Simulation summary

compound  symmetry  case  functional  remark  result  expt.
LaY3Sc4O12  Pm  -  DFT (r2SCAN)  -  volume per atom 12.5 Å³/atom  -
monoclinic gadolinium hafnium boride Gd2HfB4  No. 12  (001)-oriented surface  RPBE  -  H adsorption energy (RPBE) -0.63 eV; RPBE-calculated adsorption energy E_ads for NH2 -0.97 eV; ΔE_H* − ΔE_NH2* from RPBE 0.35 eV  -
chalcopyrite ZnSnAs2  -  (110)-oriented surface  r²SCAN+rVV10  -  ionisation energy 5.07 eV  -
triclinic Li2Ca4Si4O13  No. 2  -  DFT (r2SCAN)  -  D_calc 2.90 g/cm3; energy above the lowest-energy combination of other phases 4 meV per atom; cohesive energy per atom 6.06 eV per atom  -
tetragonal LaNiGeH  No. 129  -  DFT (r2SCAN)  -  G 40 GPa; Young's modulus of elasticity 104 GPa  -
LiH2SeI  Pmma  -  r²SCAN+D4  -  G 5 GPa; Young's modulus of elasticity 14 GPa  -
orthorhombic gallium aluminum nitride GaAlN2  No. 33  -  DFT (r2SCAN)  -  net magnetic moment μ 0.00 μB/atom  -
MnCoAl5  P4/mmm  -  DFT (r2SCAN)  -  bulk modulus B 109 GPa  -
monoclinic HfSi2O6  No. 15  (110)-oriented surface  DFT (r2SCAN)  about 1.2 eV more on a face of like energy  VBM depth below vacuum (semi-local functional) 7.48 eV; semilocal EA 1.26 eV  -
CaCu4Al2  I4/mmm  -  DFT (r2SCAN)  -  net magnetic moment μ 0.00 μB/atom  -
cubic lanthanum gallium oxide La3Ga5O12  No. 230  P_i defect  the study of a defect (r²SCAN, against HSE06's band edges)  -  defect formation enthalpy at mid-gap E_F under the growth conditions most favourable to the defect 3.17 eV; formation energy of the interstitial with the Fermi level at midgap, referenced to the pure element 1.42 eV  -
rhombohedral vanadium molybdenum oxide V2Mo2O11  No. 166  -  r²SCAN+rVV10  -  net magnetic moment μ 0.00 μB/atom  -
cubic Pb2ScTaO6  Fm-3m  (210) surface  DFT (r2SCAN)  -  E_surf 0.99 J m⁻²  -
tetragonal Hg5Te4Se  No. 82  -  a learned potential, harmonic, on a structure that the potential relaxed and DFT didn't  -  minimum optical mode frequency at Γ from a machine-learning force field (MLFF, imaginary modes negative) 19 cm-1; ML-potential frequency of the top Gamma-point phonon excluding the LO shift 169 cm-1; lowest phonon frequency at cell-doubling wavevectors from a machine-learning potential (negative if imaginary) 8 cm-1; most negative phonon frequency (MLIP, 0 if no imaginary modes) 0 cm-1; maximum phonon frequency (machine-learning potential) 173 cm-1; MLIP-predicted mean phonon wavenumber 92 cm-1  -
Cs24LaPr7O24  Cm  (31-2) surface  DFT (r2SCAN)  -  E_surf 0.22 J m⁻²  -
hexagonal Nb2Mn3Al intermetallic  No. 194  (0001)-oriented surface  DFT (r2SCAN)  -  E_surf 2.24 J m⁻²  -
monoclinic barium antimonide Ba2Sb3  No. 14  -  r²SCAN+rVV10  -  G 18 GPa; Young's modulus of elasticity 45 GPa  -
monoclinic strontium tungsten oxide Sr3W2O9  No. 15  -  DFT (r2SCAN)  -  calculated E_g 3.31 eV  -
triclinic magnesium vanadium oxide Mg2V2O7  No. 2  -  DFT (r2SCAN)  -  volume per atom 11.4 Å³/atom  volume = 12.13 Å³/atom (diffraction)
rhombohedral Pd4Ag3 intermetallic  No. 166  -  DFT (r2SCAN)  -  G 50 GPa; Young's modulus of elasticity 134 GPa  -
BaY4Si5O17  P21/m  -  DFT (r2SCAN)  -  D_calc 4.16 g/cm3; energy above the lowest-energy combination of other phases 0 meV per atom; cohesive energy per atom 6.81 eV per atom  -
hexagonal TbGa3 intermetallic  No. 194  -  DFT (r2SCAN)  4f moments left out  net magnetic moment μ 0.00 μB/atom  -
Cr5N6  P63/mcm  interstitial O  DFT (r2SCAN)  -  binding energy of a single interstitial O atom -0.99 eV; volume occupied by a single inserted O atom 9.0 Å^3; Δμ_tot of the cell upon incorporation of a single O atom 0.00 μ_B  -
β-MnNi  -  -  DFT (r2SCAN)  -  elongation of the Wulff polyhedron 1; degree of flatness of the equilibrium particle shape 1; mean surface energy of the equilibrium morphology 2.114 J m⁻²; E_form (5 nm NP) -0.087 eV per atom; Wulff crystal sphericity 0.96  -